Calculated properties

1. monoclinic RuLa16O16Se3S8 (space group Cm): r²SCAN (remark: the magnetic order is undecided) largest atomic moment 1.26 μB, magnetisation 0.03 T, lead of parallel spins over the best other order 0.0 meV per magnetic atom
2. LiMnVO4 (space group Cmcm): r²SCAN+U largest atomic moment 4.19 μB, magnetisation 0.00 T, lead of parallel spins over the best other order -10 meV per magnetic atom
3. triclinic KCa7O16 (space group P1): r²SCAN0 (remark: the magnetic order is undecided) largest atomic moment 0.32 μB, magnetisation 0.04 T, lead of parallel spins over the best other order 0.0 meV per magnetic atom
4. ScTaC (space group P3m1): r²SCAN+rVV10 largest atomic moment 0.09 μB, magnetisation 0.10 T, size of the spin polarisation at Fermi level 68 %
5. tetragonal TiHf4N4 (space group I4/m): r²SCAN (remark: the magnetic order is undecided) largest atomic moment 0.17 μB, magnetisation 0.04 T, size of the spin polarisation at Fermi level 21 %, lead of parallel spins over the best other order 0.0 meV per magnetic atom
6. monoclinic Al18Co8Mn9Mg (space group C2/m): r²SCAN largest atomic moment 3.07 μB, magnetisation 0.59 T, size of the spin polarisation at Fermi level 21 %, lead of parallel spins over the best other order 33 meV per magnetic atom
7. NbSeS (space group Pnma): r²SCAN+D4 (remark: the magnetic order is undecided) largest atomic moment 0.46 μB, magnetisation 0.15 T, size of the spin polarisation at Fermi level 69 %, lead of parallel spins over the best other order 0.0 meV per magnetic atom
8. cubic Co4La3Si4 (space group I-43m): r²SCAN largest atomic moment 0.96 μB, magnetisation 0.00 T, size of the spin polarisation at Fermi level 0.00 %, lead of parallel spins over the best other order -55 meV per magnetic atom
9. triclinic TaZr7O16 (space group P1): r²SCAN largest atomic moment 0.29 μB, magnetisation 0.04 T
10. BaFe12O19 (space group P63/mmc): r²SCAN+U largest atomic moment 3.96 μB, magnetisation 0.66 T, lead of parallel spins over the best other order -231 meV per magnetic atom; vs measured: ordered moment = 4.27 μB (single crystal, for Fe, 4 K, single-crystal neutron diffraction), saturation magnetisation = 0.4775 T
11. monoclinic Cr3Fe3Li4Sb2O16 (space group Cm): r²SCAN (remark: the magnetic order is undecided) largest atomic moment 3.83 μB, magnetisation 0.00 T, lead of parallel spins over the best other order -67 meV per magnetic atom
12. tetragonal AuMn7N2 (space group P4/mmm): r²SCAN largest atomic moment 4.23 μB, magnetisation 1.54 T, size of the spin polarisation at Fermi level 19 %, lead of parallel spins over the best other order -129 meV per magnetic atom
13. hexagonal Ir2MgBa3O9 (space group P63/mmc): r²SCAN largest atomic moment 0.34 μB, magnetisation 0.00 T, size of the spin polarisation at Fermi level 0.00 %, lead of parallel spins over the best other order -17 meV per magnetic atom
14. tetragonal V16CoMg3O36 (space group I4): r²SCAN+U largest atomic moment 2.67 μB, magnetisation 0.00 T, lead of parallel spins over the best other order -1 meV per magnetic atom
15. triclinic Hg8MoAs7P8 (space group P1): r²SCAN largest atomic moment 1.80 μB, magnetisation 0.00 T, lead of parallel spins over the best other order -7 meV per magnetic atom
16. monoclinic VTe2 (space group C2/m): r²SCAN+rVV10 (remark: the magnetic order is undecided) largest atomic moment 1.78 μB, magnetisation 0.22 T, size of the spin polarisation at Fermi level 48 %, lead of parallel spins over the best other order 3 meV per magnetic atom
17. triclinic Sr7Zr8SbB16O48 (space group P1): r²SCAN0 (remark: the magnetic order is undecided) largest atomic moment 0.19 μB, magnetisation 0.01 T
18. rhombohedral YGd3O6 (space group R-3): r²SCAN+rVV10 largest atomic moment 6.84 μB, magnetisation 0.00 T, lead of parallel spins over the best other order -4 meV per magnetic atom
19. monoclinic IrNiO4 (space group P2/c): r²SCAN (remark: the magnetic order is undecided) largest atomic moment 1.15 μB, magnetisation 0.00 T, size of the spin polarisation at Fermi level 0.00 %
20. tetragonal Co8Pr3LaAs8 (space group P4/mmm): r²SCAN (remark: 4f moments left out; the magnetic order is undecided) largest atomic moment 1.01 μB, magnetisation 0.00 T, size of the spin polarisation at Fermi level 0.00 %, lead of parallel spins over the best other order -3 meV per magnetic atom
21. Pb15Ti16ReO48 (space group Cm): r²SCAN (remark: the magnetic order is undecided) largest atomic moment 1.81 μB, magnetisation 0.00 T, size of the spin polarisation at Fermi level 0.00 %, lead of parallel spins over the best other order -2 meV per magnetic atom
22. tetragonal CoMg3Sc2 (space group P4/mmm): r²SCAN largest atomic moment 1.52 μB, magnetisation 0.00 T, size of the spin polarisation at Fermi level 0.00 %, lead of parallel spins over the best other order -10 meV per magnetic atom
23. cubic Cr2CuTe4 (space group Fd-3m): r²SCAN largest atomic moment 3.10 μB, magnetisation 0.36 T, size of the spin polarisation at Fermi level 37 %, lead of parallel spins over the best other order 30 meV per magnetic atom; vs measured: ordered moment = 3.1118 μB (spinel, for Cr, 4.2 K, B site), saturation moment per atom = 0.704 μB (normal spinel)
24. tetragonal AuPd2Fe (space group P4/mmm): r²SCAN largest atomic moment 3.57 μB, magnetisation 0.00 T, size of the spin polarisation at Fermi level 0.00 %, lead of parallel spins over the best other order -74 meV per magnetic atom
25. Magnéli phase V6O11: r²SCAN+U largest atomic moment 1.40 μB, magnetisation 0.54 T, lead of parallel spins over the best other order 5 meV per magnetic atom
26. monoclinic ZrNi8Pb7I8O48 (space group C2): HSE06 (remark: the magnetic order is undecided) largest atomic moment 1.71 μB, magnetisation 0.00 T, lead of parallel spins over the best other order -1 meV per magnetic atom
27. monoclinic Ir16NiSi15 (space group Cm): r²SCAN (remark: the magnetic order is undecided) largest atomic moment 0.93 μB, magnetisation 0.03 T, size of the spin polarisation at Fermi level 15 %, lead of parallel spins over the best other order 4 meV per magnetic atom
28. orthorhombic Al8Co2Mn (space group Cmmm): r²SCAN largest atomic moment 2.68 μB, magnetisation 0.19 T, size of the spin polarisation at Fermi level 10 %, lead of parallel spins over the best other order 7 meV per magnetic atom
29. trigonal Ru2Sr4O9 (space group P321): r²SCAN largest atomic moment 1.42 μB, magnetisation 0.00 T, lead of parallel spins over the best other order -32 meV per magnetic atom
30. Gd7InMo12O48 (space group Cm): r²SCAN (remark: the magnetic order is undecided) largest atomic moment 6.86 μB, magnetisation 0.07 T, lead of parallel spins over the best other order 0.0 meV per magnetic atom
31. rhombohedral WMn2ZnO6 (space group R3): r²SCAN largest atomic moment 4.07 μB, magnetisation 0.00 T, lead of parallel spins over the best other order -42 meV per magnetic atom
32. orthorhombic CoBiO3 (space group Pnma): r²SCAN+U largest atomic moment 2.90 μB, magnetisation 0.00 T, lead of parallel spins over the best other order -40 meV per magnetic atom; vs measured: CoBiO3 (tetragonal, P4mm): ordered moment = 3.24 μB (for Co)